Calculated properties

According to GAM, Mo2Ga2C (space group P63/mmc) has a C33 of 363.6 GPa, a C44 of 45.41 GPa and a Hill-averaged Poisson ratio of 0.290.

According to HSE06, a (110) slab of Cu1 Ti1 Zr1 (thickness ≈ 9 Å, Au substituted for the outermost Cu) has a net magnetic moment μ of 0.4 Bohr magnetons per atom.

According to HSE06, LiCdInSe3 (space group P1) has a cell parameter a of 14.11 angstrom, a unit cell dimension b of 4.237 angstrom, a unit cell dimension c of 6.027 angstrom, a volumetric mass density of 4.799 g cm⁻³, a mean distance to the closest neighbouring atom of 2.562 angstrom and a mean interatomic distance between selenium and its 4 nearest neighbouring atoms of 2.605 angstrom.

At the LDA level, Al_In (12-fold site) in Co1 Hf1 In5 (space group P4/mmm, #123) (1 out of 20) shows a DOS near EF (about ±0.4 eV) of 0.495 states/eV per atom.

At the HSE03 level, the (100) surface of CsK2AsO4 (space group I-42m) (6.4 Å film) shows a computed Eg^dir of 4.111 eV.

At the WC level, Ag2In2GeO6 (space group C2/m) shows a cell volume per atom of 14 A^3/atom.

According to PBEsol+DMFT, a Co1 Pt1 Si1(110) slab (space group F-43m, #216) (5.8 Å thick) has a highest long-lived on-site d-electron moment in the paramagnetic (PM) phase of 1.054 μ_B, a largest instantaneous d-shell magnetic moment of 1.558 μ_B and a quasiparticle mass renormalisation of 4.428.

According to M08-HX, Sr1 Te1 (space group P63/mmc, #194) has a computed bandgap energy of 4.7 eV. Measurements on Sr1 Te1 (Fm-3m) find a smallest direct gap of 3.6 eV (optical spectroscopy).

At the PBEsol level, a neutral N vacancy (next to 2 Mo and 4 W) in WMo3N2 (space group P-4m2) (24-atom cell, from the pure elements) shows an E_form of 0.9 eV.

According to r²SCAN+D3(BJ)-ATM, a K1 Li1 S1(11-20) slab (space group P63/mmc, #194) (10.4 Å thick) has a specific surface energy of 0.7 J/m².

According to HSE06, delafossite CuGaO2 (space group R-3m) has a computed largest energy gap near the Fermi level of 2.406 eV and a computed energy of the lowest unoccupied state relative to the highest occupied state of 2.406 eV. Measurements on CuGaO2 (R-3m) find a band gap of 2.55 eV (powder, optical absorption).

At the HSE06 level, a Cd1 Mg1 S1 Se1(11-20) slab (space group P3m1, #156) (6.3 Å thick) shows a specific surface energy of 0.4 J/m².

At the HSE06 level, neutral Vac_As (site 1 of 2) in As4 Ga5 Sb1 (space group I-4m2, #119) (supercell of 30 atoms) shows a computed largest energy gap near the Fermi level of 0.329 eV and a computed energy of the lowest unoccupied state relative to the highest occupied state of 0.000 eV.

According to r2SCAN, a scheelite-type CaMoO4(001) slab (space group I41/a, #88) (11.3 Å thick) has an EA of 4.0 eV.

At the MACE-MPA-0 (machine-learned potential) level, neutral Vac_Sr in In1 Pd1 Sr1 (space group P31m, #157) (27-atom supercell, referenced to the pure elements) shows an E_form of 2.5 eV.

According to SG4, an Al1 Si1 Sr1 Zn2(100) slab (space group I4mm, #107) (6.4 Å thick) has a computed bandgap energy of 0.0 eV.